Computed values

MgCdPI [P3m1], under -1% of biaxial strain in the (0001) plane (on the ordered crystal's own axes) by AM05 → calculated HOMO-LUMO gap 0.410 eV
Heusler VMn2Al, (110) slab, 4.1 Å film by DFT (r2SCAN) (remark: doubtful) → specific surface energy 2.02 J/m2
PdAl, (001) film, about 7 Å thick, with Ge for the outermost Al by DFT-PBE → work function 4.42 eV
Ge2SiN4 [R3m] by PET-MAD-S 1.6 (machine-learned potential) → formation enthalpy -0.39 eV per atom
Sm (samarium) [R-3m] by MACE-MPA-0 (machine-learned potential) → volume 33.9 Å³ per atom [expt.: volume 33.12 Å³/atom (diffraction)]
ZrSnGe4Si2O16 [Cm] by MACE-MPA-0+D3(BJ) (machine-learned potential) → K0 220 GPa
CrSi (chromium monosilicide) [P63/mmc], (11-20) slab, 4.2 Å film by DFT-PBE → largest on-site spin moment 2.090 μ_B
ordered Sn0.5Ge0.5Bi2Te4 [C2/m] by PW91 → conduction-band effective mass 0.12 m_e
ZrSi5N8 [I-4], v_N⁰ defect (next to 3 Si), 28-atom cell, from the pure elements by PET-OMat-S (machine-learned potential) → E_f 4.30 eV
Ga2AlAs3 [P3m1], Ga_Al⁰ defect, 24-atom cell, from the pure elements by DFT-PBE → E_f 0.28 eV
Ag (silver) [Fm-3m], (111) slab, 14.0 Å film by SevenNet-0 (machine-learned potential) → specific surface energy 0.73 J/m2 [expt.: Ag (Fm-3m): mean surface energy 1.14 J/m² (crystal-vapor)]
calcite-type gallium borate [R-3c], v_B⁰ defect, 40-atom cell by DFT-PBEsol → total spin moment ms of the cell 3 μ_B, largest on-site spin moment 0.704 μ_B
Mn3Al [Fm-3m], (110) slab, 4.0 Å film by DFT-PBE (remark: not the ground state; doubtful) → average nearest-neighbor distance ⟨dNN⟩ 2.379 Å, separation of the film's two opposite outermost atomic planes 2.782 Å, minimum nearest-neighbour distance 2.325 Å
cubic boron arsenide by hybrid DFT (HSE06) → calculated Eg 1.92 eV [expt.: band gap 1.82 eV (zincblende)]
GaAlO3 [Cm], Ge_Al defect (4-fold site), 25% Ge by DFT-PBE (remark: doubtful: the moment doesn't fit the electron count, so bands are partly filled on this k-mesh) → total spin moment ms of the cell 0.531 μ_B, largest on-site spin moment 0.155 μ_B
BiSbSeTe2 [R3m], P substituting for Se, 1 in 7 by PBE+D3(BJ) → unit-cell edge length a 4.223 Å, c-axis length 29.61 Å, average bond length at the dopant site (6 nearest neighbors) 2.911 Å, change in cell volume per atom -1.211 %
rock-salt GeC [Fm-3m], (001) surface, 10.8 Å film by r2SCAN+D3(BJ) → DOS near EF (about ±0.2 eV) 0.305 states/eV per atom
CaCdF4 [Pmmn] by PBEsol+D3 → shear modulus (VRH average) 34.78 GPa, Young's modulus E in the Hill approximation 92.97 GPa, isotropic Poisson ratio (VRH) 0.337, polycrystalline longitudinal sound velocity 5.421 km s⁻¹, S-wave velocity of the polycrystalline material 2.690 km s⁻¹
NiAg3 [Pm-3m] by DFT-PBEsol → volume 15.0 Å³ per atom
SrZrO3 [Pnma], (001) surface, 8.6 Å film by DFT-PBE (remark: doubtful: it includes the strain energy of another functional's geometry) → specific surface energy 1.19 J/m2
ZrNbN2 [P-6m2], O_N defect, 1 in 18 by DFT-PBE → ΔE_sub -1.29 eV
Sr4As2O [I4/mmm], Ge_As defect, 1 in 10 by DFT (r2SCAN) → ΔE_sub 2.44 eV
Ba2Zr7O16 [R-3], Hf_Zr defect (6-fold site), 1 in 7 by DFT-PBEsol (remark: doubtful) → ΔE_sub -0.41 eV
MgZnO2 [Pmn21], (100) surface, 9.8 Å film by DFT-PBEsol → valence band maximum below the vacuum level 5.75 eV